DFT results

Formula	Space group	System	Functional	Cell volume per atom [Å3/atom]	observed
rhombohedral Ga3AlP3As	R3m, rhombohedral	-	GFN1-xTB (tight binding)	22.4	-
hexagonal TaNb5N6	P-62m, hexagonal	-	LDA	10.5	-
TiNiSi4	R-3m	-	PBEsol	14.5	-
cubic barium fluoride	Fm-3m, cubic	+0.8% uniaxial strain along [111]	PET-OMat-S (machine-learned potential)	20.7	unstrained BaF2 (Fm-3m): volume = 19.86 Å³/atom (diffraction)
orthorhombic ordered InTe0.5S0.5	Fmmm, orthorhombic	-	r2SCAN	30.2	-
tetragonal sodium bismuth sulfide	P4/mmm, tetragonal	-	MACE-MPA-0 (machine-learned potential)	23.4	-
beta-diniobium nitride	-	-	PBE	13.5	-
InGa2Al2N5	R3m	+1.5% uniaxial strain along [1-100]	MACE-MPA-0+D3(BJ) (machine-learned potential)	11.8	-
rhombohedral MgZnGe2O6	R3, rhombohedral	-2.4% uniaxial strain along [11-20]	PBEsol	9.8	-
trigonal Al3As2Sb	P3m1, trigonal	-0.5% biaxial strain in the (0001) plane	r2SCAN	24.8	-
cubic barium zirconate	-	-	AM05	14.7	volume = 14.73 Å³/atom (diffraction)
GeTa2C2Sn	P3m1	-	MACE-MPA-0 (machine-learned potential)	16.8	-
rhombohedral Zn2SnGeO6	R3, rhombohedral	+1.5% biaxial strain in the (0001) plane	rigid-ion Morse (force field)	10.4	-
Mg14WGa	Amm2	-	PBEsol	20.6	-
SiO2	P213	-	MACE-MPA-0 (machine-learned potential)	15.9	volume = 15.29 Å³/atom (diffraction)
monoclinic ordered AlAs0.5Sb0.5	Cm, monoclinic	+1.6% biaxial strain in the (100) plane	PBEsol	26.6	-
HfZr2NbSi4	Pmm2	-	LAK	18.0	-
ZrWTe8	P422	+1.2% biaxial strain in the (001) plane	PET-MAD-S 1.6 (machine-learned potential)	31.5	-
rhombohedral ordered In0.5Al0.5Sb	R3m, rhombohedral	-	PBEsol	31.9	-
Ta2O5	Cm	-	r2SCAN	12.9	Ta2O5 (Pmmm): volume = 12.73 Å³/atom (diffraction)
rhombohedral potassium niobate	R3m, rhombohedral	-	PBE	13.4	KNbO3 (P4mm): volume = 12.98 Å³/atom (diffraction)
rock salt hafnium nitride	Fm-3m, cubic	-	LAK	11.8	volume = 11.53 Å³/atom (diffraction)
orthorhombic KBiSn2O6	Pmm2, orthorhombic	-	PBE	14.1	-
trigonal AlBN2	P3m1, trigonal	-	r2SCAN	8.2	-
Hf3Zr2N5	R-3m	-2% uniaxial strain along [1-100]	PET-OMAD-S (machine-learned potential)	11.4	-
orthorhombic WNb6	Fmmm, orthorhombic	-	PBEsol	17.1	-
rhombohedral MgCoTi2O6	R3, rhombohedral	+1.2% uniaxial strain along [1-100]	PBE	10.5	-
trigonal RuCoPtSi6	P-3m1, trigonal	P-3m1 order with 0% unlike pairs	PBEsol	14.4	-
trigonal ordered Ge0.125Si0.875C	P3m1, trigonal	-0.75% uniaxial strain along [0001]	GFN1-xTB (tight binding)	11.4	-
orthorhombic ordered NiGe0.5Si0.5	Pmn21, orthorhombic	+2% biaxial strain in the (001) plane	PBEsol	12.7	-
α-chromium	-	-	PBEsol	11.2	volume = 11.99 Å³/atom (diffraction)
rhombohedral HgSnAsBi	R3m, rhombohedral	-	optB88-vdW	34.7	-